DFT results

Compound; Symmetry; Method; Remark; Result; experimental value
Sc6Sb5Te; C2/m; r2SCAN+rVV10; -; states at Fermi level with spin-orbit coupling 0.23 per eV per atom; -
tetragonal NbSn2Ti5; I4/mmm, #139; r2SCAN; -; "states at the Fermi level per eV per atom of its element (Ti 3d) 0.89; states at the Fermi level per eV per atom of its element (Nb 4d) 0.53; states at the Fermi level per eV per atom of its element (Sn 5s) 0.004; states at the Fermi level per eV per atom of its element (Sn 5p) 0.079"; -
orthorhombic AsSiZr; Pnma, #62; r2SCAN; -; "nearest neighbours (Si–Si) 2.46 Å; nearest neighbours (Si–As) 2.65 Å; nearest neighbours (Zr–As) 2.77 Å"; -
rhombohedral MgNiO12P3Ti; R3c, #161; r2SCAN+U; -; states at the Fermi level 0.093 per eV per atom; -
orthorhombic Cl5PSr4; Immm, #71; r2SCAN+rVV10 shifted to the HSE06 gap; -; "refractive index at 589 nm (along a) 2.04; refractive index at 589 nm (along b) 1.95; refractive index at 589 nm (along c) 1.98"; -
cubic In2Ni; Fm-3m, #225; r2SCAN; -; "colour CIELAB (L*) 76; colour CIELAB (a*) 1; colour CIELAB (b*) -15; colour CIELAB (C*) 15"; -
antiferroelectric orthorhombic lead hafnium oxide; -; HSE06; -; theoretical band gap 3.82 eV; band gap 3.4 eV (perovskite, optical measurement)
tetragonal AuRuZr2; P4/mmm, #123; r2SCAN; -; "electrons per atom (filled shells, Zr 4d) 3.0; band centre from the Fermi level (filled shells, Zr 4d) -2.59 eV; electrons per atom (filled shells, Ru 4d) 7.4; band centre from the Fermi level (filled shells, Ru 4d) -2.83 eV; electrons per atom (filled shells, Au 5d) 9.5; band centre from the Fermi level (filled shells, Au 5d) -5.26 eV"; -
monoclinic As2AuNSr6; P21/c, #14; r2SCAN+rVV10; -; resistivity times mean free path along worst axis 705 ×10⁻¹⁶ Ω m²; -
monoclinic PaSe4Tb; C2/m, #12; r2SCAN+rVV10; 4f levels left out; "energy above hull 30 meV/atom; density 6.47 g/cm³"; -
orthorhombic Nb3Zr; Immm, #71; r2SCAN; -; "width of hyperbolic range 0.00 eV; mean interband ε2 from 800 to 2500 nm 46"; -
Ba6Ga5O; R-3c; r2SCAN; -; states at the Fermi level 0.40 per eV per atom; -
Cd2Sn2Sb3P; C2; r2SCAN+rVV10; -; hydrostatic bulk modulus 49.0 GPa; -
monoclinic CTe3Zr3; P21/m, #11; r2SCAN; -; energy of formation -1.02 eV per atom; -
tetragonal CrNbW4; P4/mmm, #123; r2SCAN; -; "states at Fermi level with spin-orbit coupling 0.44 per eV per atom; cohesive energy with spin-orbit coupling 6.64 eV/atom"; -
Ni2Cu2Zn3; Cmmm; r2SCAN; -; "width of hyperbolic range 0.00 eV; mean interband ε2 from 800 to 2500 nm 25"; -